Computed values

- Rb2CuF5 (P4/mmm), neutral F vacancy (5-fold site), 32-atom cell: r2SCAN calculated max. energy gap near E_F 3.223 eV, calculated E_gap (HOMO-LUMO) 0.000 eV
- In2N3Sc (Immm, orthorhombic), Cd(In), 1 out of 10: mTASK calculated max. energy gap near E_F 1.576 eV, calculated E_gap (HOMO-LUMO) 0.000 eV
- F2MgMn2O8P2 (P1, triclinic), neutral Vac(P) (site 2 of 2), 30-atom simulation cell: B1WC (remark: doubtful) calculated max. energy gap near E_F 1.620 eV, calculated E_gap (HOMO-LUMO) 1.620 eV, total spin moment per cell 13 μB, maximum spin magnetic moment on a single atom 3.789 μB
- O4WZn (P2/c, monoclinic), Zr(W), 1 out of 8: r2SCAN calculated max. energy gap near E_F 3.084 eV, calculated E_gap (HOMO-LUMO) 0.000 eV
- F2Hg3S2 (I2_13, cubic): HSE06 calculated max. energy gap near E_F 3.179 eV, calculated E_gap (HOMO-LUMO) 3.179 eV
- zircon-type O4ScV (I4_1/amd, tetragonal), S(O), 1 out of 24: HSE06 calculated max. energy gap near E_F 3.203 eV, calculated E_gap (HOMO-LUMO) 3.203 eV; vs lab value: undoped O4ScV (I41/amd): optical gap 3.49 eV (77 K, lowest band of the luminescence excitation spectrum)
- GeSb2Sc2Te7 (P-3m1, trigonal), Br(Te) (next to 3 Sc), 1 out of 21: rVV10 calculated max. energy gap near E_F 0.207 eV, calculated E_gap (HOMO-LUMO) 0.000 eV
- O6PrSbSr2 (P2_1/c, monoclinic), neutral Vac(Pr), 40-atom simulation cell: HISS (remark: doubtful) calculated max. energy gap near E_F 3.777 eV
- MgTl2ZnF6 (P4/mmm): HSE06 calculated max. energy gap near E_F 4.925 eV, calculated E_gap (HOMO-LUMO) 4.925 eV
- ferroelectric LiNbO3 (R3c, rhombohedral), Ga(Li), 1 out of 8: PBE0-1/3 (remark: doubtful: the moment doesn't fit the electron count, so bands are partly filled on this k-mesh) calculated max. energy gap near E_F 4.852 eV, calculated E_gap (HOMO-LUMO) 0.000 eV, total spin moment per cell 0.750 μB, maximum spin magnetic moment on a single atom 0.201 μB; vs lab value: undoped LiNbO3 (R3c): optical gap 3.85 eV (single crystal, congruent composition, absorption edge at 322 nm)
- tetragonal O4TiZn2, Sn(Zn) (6-fold site), 1 out of 8: HSE06 (remark: doubtful: a hybrid seldom loses a moment, so this one has probably kept a false state from its start) calculated max. energy gap near E_F 2.424 eV, calculated E_gap (HOMO-LUMO) 0.926 eV, total spin moment per cell 0.000 μB, maximum spin magnetic moment on a single atom 0.874 μB; vs lab value: undoped O4TiZn2 (cubic inverse spinel, Fd-3m): optical gap 3.56 eV (direct Tauc plot, phase assigned within multiphase powder, diffuse reflectance Tauc plot)
- K2YBiS4 (P2/m), neutral K vacancy (site 1 of 2), 32-atom cell: HSE06 calculated max. energy gap near E_F 2.727 eV, calculated E_gap (HOMO-LUMO) 0.000 eV
- wurtzite-derived N3PZn2, Se(N) (next to 1 P), 1 out of 18: r2SCAN calculated max. energy gap near E_F 1.290 eV, calculated E_gap (HOMO-LUMO) 0.500 eV; vs lab value: N3PZn2 (Cmc21): optical gap 3.7 eV (at an unstated temperature, by diffuse reflectance spectroscopy, on a powder)
- Cd2S3Se2Zn3 (Imm2, orthorhombic): PBEsol+D3 calculated max. energy gap near E_F 1.255 eV, calculated E_gap (HOMO-LUMO) 1.255 eV
- CuInSiO4 (Imma), Ga substituting for Si, 1 in 6: HSE06 (remark: doubtful) calculated max. energy gap near E_F 0.411 eV
- Hg3Te4Zn (Amm2, orthorhombic): HSE06 calculated max. energy gap near E_F 0.322 eV, calculated E_gap (HOMO-LUMO) 0.322 eV
- AsCa4NTe (Cmcm, orthorhombic), P(As), 1 out of 4: HSE06 calculated max. energy gap near E_F 1.535 eV, calculated E_gap (HOMO-LUMO) 1.535 eV
- Ca2VO3 (Immm), neutral O vacancy (site 2 of 2), 36-atom cell: HSE06 calculated max. energy gap near E_F 2.784 eV, calculated E_gap (HOMO-LUMO) 2.784 eV, total spin moment per cell 0.000 μB, maximum spin magnetic moment on a single atom 2.431 μB
- Cu2O (Pn-3m): MS1 calculated max. energy gap near E_F 0.699 eV, calculated E_gap (HOMO-LUMO) 0.699 eV; vs lab value: band gap 2.17 eV (0 K)
- Cl4MgTl2 (C2/m, monoclinic), O(Cl) (2-fold site), dopant: O, 5%: r2SCAN calculated max. energy gap near E_F 2.512 eV, calculated E_gap (HOMO-LUMO) 0.826 eV
- alpha-As2Te3, Ga(As) (6-fold site), 1 out of 12: HSE06 calculated max. energy gap near E_F 0.555 eV, calculated E_gap (HOMO-LUMO) 0.555 eV; vs lab value: undoped As2Te3 (C2/m): band gap 1.0 eV (298 K)
- SSeTlY (P6_3mc, hexagonal), Te(Se), 1 out of 8: r2SCAN calculated max. energy gap near E_F 1.654 eV, calculated E_gap (HOMO-LUMO) 1.654 eV
- C5Si4Sn (Cm, monoclinic): r2SCAN calculated max. energy gap near E_F 1.346 eV, calculated E_gap (HOMO-LUMO) 1.346 eV
- Se36S17I (C2): LC-ωPBE (remark: doubtful) calculated max. energy gap near E_F 4.910 eV, calculated E_gap (HOMO-LUMO) 4.910 eV